| Formula | Symmetry | Case | measured | Method | Remark | Volume per atom [Å^3/atom] |
|---|---|---|---|---|---|---|
| Mg2CdZnSe4 | P4/mmm | -2.25% biaxial strain in the (110) plane | - | DFT-PBEsol | - | 19.8 |
| Ti4CN3 | R-3m | -1.5% biaxial strain parallel to (0001) | - | PET-OMAD-S (machine-learned potential) | - | 9.2 |
| TaFeSn2O6 | P4/mmm | - | - | DFT-PBE | not the ground state | 12.8 |
| Pb2ZrSnO6 | Amm2 | - | - | DFT-PBEsol | - | 14.0 |
| NbTaAg2O6 | R3 | +0.8% biaxial strain parallel to (11-20) | - | CHGNet 0.3.0 (machine-learned potential) | - | 12.8 |
| ZnNa2Br4 | Pnma | -2.25% biaxial strain parallel to (001) | unstrained ZnNa2Br4 (Pnma): volume = 29.81 Å³/atom (diffraction) | DFT-PBEsol | - | 28.6 |
| HfVTe4 | P2/m | - | - | rev-vdW-DF2 | - | 27.4 |
| γ′-trinickel aluminide | - | - | - | DFT-PBEsol | - | 10.9 |